First-principles data

We ran PBE on IrNiCu (Fmm2) and found that its ρ is 13.40 g cm⁻³, its mean distance to the closest neighbouring atom is 2.488 angstrom, its unit-cell parameter a is 2.671 angstrom, its b-axis lattice constant is 4.485 angstrom, its cell parameter along the c axis is 13.02 angstrom and its average nearest-neighbor distance at the 14-coordinate Ir site is 2.770 angstrom. When MnFe2Pt2Pd7 (Pmm2) is calculated with PBE, the ρ is 12.13 g cm⁻³, the mean distance to the closest neighbouring atom is 2.738 angstrom, the unit-cell parameter a is 3.897 angstrom, the b-axis lattice constant is 3.908 angstrom, the cell parameter along the c axis is 11.70 angstrom and the average nearest-neighbor distance at the 12-coordinate Pd site is 2.756 angstrom. We ran PBEsol on TaAlAs (C2) and found that its ρ is 9.801 g cm⁻³, its mean distance to the closest neighbouring atom is 2.626 angstrom, its unit-cell parameter a is 4.915 angstrom, its b-axis lattice constant is 8.581 angstrom, its cell parameter along the c axis is 6.820 angstrom and its cell angle beta (conventional cell) is 91.31 degrees. As measured, AlN (graphite-like (g-AlN), P63/mmc) has a = 3.08 Å (film, few-monolayer epitaxial layer on nitrided Si(111)). As measured, AlN (wurtzite, P63mc) has a density of 3.26 g/cm³ (300 K). When aluminum nitride (AlN) (P6_3/mmc) is calculated with rVV10, the ρ is 2.164 g cm⁻³, the mean distance to the closest neighbouring atom is 1.810 angstrom, the unit-cell parameter a is 3.134 angstrom, the cell parameter along the c axis is 7.394 angstrom and the average nearest-neighbor distance at the 3-coordinate Al site is 1.810 angstrom. As measured, Cr (Fm-3m) has a = 3.68 Å (diffraction). As measured, Cr (bcc, Im-3m) has a density of 7.19 g/cm³ (293 K). When fcc chromium metal is calculated with PBEsol, the ρ is 7.527 g cm⁻³, the mean distance to the closest neighbouring atom is 2.532 angstrom, the unit-cell parameter a is 3.580 angstrom and the minimum pair distance r_min around Cr sites is 2.532 angstrom. When Suzuki phase Li6MgF8 is calculated with PBEsol, the ρ is 2.662 g cm⁻³, the mean distance to the closest neighbouring atom is 1.994 angstrom, the unit-cell parameter a is 8.162 angstrom and the mean radius of the first coordination shell around the fluorine site is 2.028 angstrom. When Hf3SnO8 (Immm) is calculated with PBEsol, the ρ is 8.776 g cm⁻³, the mean distance to the closest neighbouring atom is 2.071 angstrom, the unit-cell parameter a is 6.404 angstrom, the b-axis lattice constant is 6.779 angstrom, the cell parameter along the c axis is 6.818 angstrom and the average nearest-neighbor distance at the 6-coordinate Sn site is 2.079 angstrom. We ran r²SCAN on ordered HgS0.25Se0.75 (P3m1) and found that its ρ is 7.753 g cm⁻³, its mean distance to the closest neighbouring atom is 2.635 angstrom, its unit-cell parameter a is 4.325 angstrom, its cell parameter along the c axis is 14.16 angstrom and its average nearest-neighbor distance at the 4-coordinate Hg site is 2.652 angstrom. When CsCdI2Br (Fmmm) is calculated with PBEsol, the ρ is 5.093 g cm⁻³, the mean distance to the closest neighbouring atom is 3.089 angstrom, the unit-cell parameter a is 8.393 angstrom, the b-axis lattice constant is 11.60 angstrom and the cell parameter along the c axis is 15.52 angstrom. When YGa2AlN4 (P-42m) is calculated with PBEsol, the ρ is 5.124 g cm⁻³, the mean distance to the closest neighbouring atom is 1.973 angstrom, the unit-cell parameter a is 4.684 angstrom, the cell parameter along the c axis is 4.599 angstrom and the average nearest-neighbor distance at the 4-coordinate Y site is 2.176 angstrom. When TiMoN2 (P-3m1) is calculated with PBEsol, the ρ is 7.442 g cm⁻³, the mean distance to the closest neighbouring atom is 2.126 angstrom, the unit-cell parameter a is 2.831 angstrom, the cell parameter along the c axis is 5.525 angstrom and the average nearest-neighbor distance at the 6-coordinate Ti site is 2.112 angstrom. We ran PBEsol on ordered Mg0.125Cd0.875O (Pm) and found that its ρ is 6.205 g cm⁻³, its mean distance to the closest neighbouring atom is 2.137 angstrom, its unit-cell parameter a is 6.139 angstrom, its b-axis lattice constant is 3.524 angstrom, its cell parameter along the c axis is 11.79 angstrom and its cell angle beta (conventional cell) is 99.89 degrees. Experimentally, In2O3 (phase not stated) has a density of 7.179 g/cm³ (cubic). When indium(III) oxide (In2O3) (R3m) is calculated with PBE, the ρ is 6.646 g cm⁻³, the mean distance to the closest neighbouring atom is 2.147 angstrom, the unit-cell parameter a is 3.543 angstrom, the cell parameter along the c axis is 19.15 angstrom and the minimum pair distance r_min around In sites is 2.051 angstrom. As measured, NbN (Fm-3m) has a density of 8.4 g/cm³ (fcc, 298 K) and a = 4.394 Å (NaCl type, 298 K). We ran PBEsol on NbN (Fm-3m) and found that its ρ is 8.465 g cm⁻³, its mean distance to the closest neighbouring atom is 2.189 angstrom, its unit-cell parameter a is 4.378 angstrom and its average nearest-neighbor distance at the 6-coordinate Nb site is 2.189 angstrom. We ran r²SCAN on HgSnSiO (R3m) and found that its ρ is 6.534 g cm⁻³, its mean distance to the closest neighbouring atom is 2.224 angstrom, its unit-cell parameter a is 4.111 angstrom, its cell parameter along the c axis is 18.93 angstrom and its average nearest-neighbor distance at the 4-coordinate Si site is 2.516 angstrom. Measurements on Sc3PbC (Pm-3m) find a = 4.528 Å (cubic antiperovskite). When Sc3PbC (Pm-3m) is calculated with PBE, the ρ is 6.186 g cm⁻³, the mean distance to the closest neighbouring atom is 2.471 angstrom, the unit-cell parameter a is 4.564 angstrom and the average nearest-neighbor distance at the 2-coordinate Sc site is 2.282 angstrom. In the lab, YOCl (P4/nmm) shows a = 3.89, c = 6.59 Å (PbFCl type). When tetragonal yttrium oxychloride is calculated with PBE, the ρ is 4.516 g cm⁻³, the mean distance to the closest neighbouring atom is 2.531 angstrom, the unit-cell parameter a is 3.909 angstrom, the cell parameter along the c axis is 6.755 angstrom and the average nearest-neighbor distance at the 4-coordinate Y site is 2.251 angstrom. We ran PBE on Cs2LiMnC6N6 (Fm-3m) (uniaxial strain ∥ [110]: -2%) and found that its ρ is 2.608 g cm⁻³, its mean distance to the closest neighbouring atom is 1.610 angstrom, its d_min(N–first shell) is 1.177 angstrom, its distance from nitrogen to the furthest atom in its first coordination sphere is 1.178 angstrom and its mean transverse strain ε_trans is 1.017 %. When Hg2PCl (P3m1) is calculated with PBEsol, the ρ is 6.949 g cm⁻³, the mean distance to the closest neighbouring atom is 2.537 angstrom, the unit-cell parameter a is 4.280 angstrom, the cell parameter along the c axis is 7.043 angstrom and the mean radius of the first coordination shell around the mercury site is 2.613 angstrom. We ran PBE on ScSn2BiO6 (Imm2) and found that its ρ is 6.338 g cm⁻³, its mean distance to the closest neighbouring atom is 2.085 angstrom, its unit-cell parameter a is 5.973 angstrom, its b-axis lattice constant is 8.248 angstrom, its cell parameter along the c axis is 6.247 angstrom and its average nearest-neighbor distance at the 3-coordinate Sn site is 2.291 angstrom. When Hf2PtNiSi2 (P2_1/m) is calculated with PBEsol, the ρ is 12.31 g cm⁻³, the mean distance to the closest neighbouring atom is 2.478 angstrom, the unit-cell parameter a is 6.447 angstrom, the b-axis lattice constant is 3.815 angstrom, the cell parameter along the c axis is 7.319 angstrom and the cell angle beta (conventional cell) is 90.77 degrees. We ran r²SCAN on Heusler TiFe2Sn (Fm-3m) (-2.4% biaxial strain in the (001) plane) and found that its ρ is 8.854 g cm⁻³, its mean distance to the closest neighbouring atom is 2.570 angstrom, its d_min(Ti–first shell) is 2.570 angstrom, its distance from titanium to the furthest atom in its first coordination sphere is 2.570 angstrom and its strain perpendicular to the (001) plane is 1.732 %. When SrSnNb2O6 (P4/mmm) is calculated with LDA, the ρ is 6.364 g cm⁻³, the mean distance to the closest neighbouring atom is 2.160 angstrom, the unit-cell parameter a is 5.647 angstrom, the cell parameter along the c axis is 3.994 angstrom and the average nearest-neighbor distance at the 12-coordinate Sn site is 2.837 angstrom. We ran PBEsol on Hf2Zr2TiSe10 (R-3m) and found that its ρ is 7.374 g cm⁻³, its mean distance to the closest neighbouring atom is 2.637 angstrom, its unit-cell parameter a is 4.924 angstrom, its cell parameter along the c axis is 44.31 angstrom and its mean radius of the first coordination shell around the selenium site is 2.904 angstrom. When MgZn2Se3 (P3m1) is calculated with PBEsol, the ρ is 4.591 g cm⁻³, the mean distance to the closest neighbouring atom is 2.460 angstrom, the unit-cell parameter a is 4.050 angstrom, the cell parameter along the c axis is 9.980 angstrom and the average nearest-neighbor distance at the 4-coordinate Se site is 2.486 angstrom. We ran PBEsol on HfTiTa2N4 (P2/m) and found that its ρ is 12.82 g cm⁻³, its mean distance to the closest neighbouring atom is 2.171 angstrom, its unit-cell parameter a is 5.338 angstrom, its b-axis lattice constant is 3.084 angstrom, its cell parameter along the c axis is 5.374 angstrom and its cell angle beta (conventional cell) is 109.4 degrees. When Th2Cu (I4/mcm) is measured, a = 7.28 Å (CuAl2 type (C16), X-ray powder diffraction). When Th2Cu (I4/mcm) is calculated with r²SCAN, the ρ is 11.47 g cm⁻³, the mean distance to the closest neighbouring atom is 3.015 angstrom, the unit-cell parameter a is 7.316 angstrom, the cell parameter along the c axis is 5.710 angstrom and the average nearest-neighbor distance at the 10-coordinate Cu site is 3.047 angstrom. When CsCl-type AuLi (Pm-3m) is calculated with PBEsol, the ρ is 11.52 g cm⁻³ and the unit-cell parameter a is 3.086 angstrom. When HfMoSi2 (Pmm2) is calculated with r²SCAN, the ρ is 8.556 g cm⁻³, the mean distance to the closest neighbouring atom is 2.632 angstrom, the unit-cell parameter a is 3.203 angstrom, the b-axis lattice constant is 4.072 angstrom, the cell parameter along the c axis is 4.919 angstrom and the average nearest-neighbor distance at the 12-coordinate Hf site is 2.893 angstrom. When InAlAsBi (R3m) is calculated with PBEsol, the ρ is 5.915 g cm⁻³, the mean distance to the closest neighbouring atom is 2.576 angstrom, the unit-cell parameter a is 4.398 angstrom, the cell parameter along the c axis is 21.41 angstrom and the average nearest-neighbor distance at the 4-coordinate Bi site is 2.756 angstrom. We ran PBEsol on HfSi5C3Ge3 (Pm) and found that its ρ is 5.227 g cm⁻³, its mean distance to the closest neighbouring atom is 2.048 angstrom, its unit-cell parameter a is 7.428 angstrom, its b-axis lattice constant is 3.015 angstrom, its cell parameter along the c axis is 8.414 angstrom and its cell angle beta (conventional cell) is 105.0 degrees. When AlPd (Pm-3m) is measured, the density is 7.812 g/cm³ (cubic, phase stable above 1128 K, X-ray) and a = 3.036 Å (β). When B2 AlPd (Pm-3m) is calculated with PBEsol, the ρ is 7.834 g cm⁻³, the mean distance to the closest neighbouring atom is 2.638 angstrom, the unit-cell parameter a is 3.047 angstrom and the average nearest-neighbor distance at the 8-coordinate Al site is 2.638 angstrom.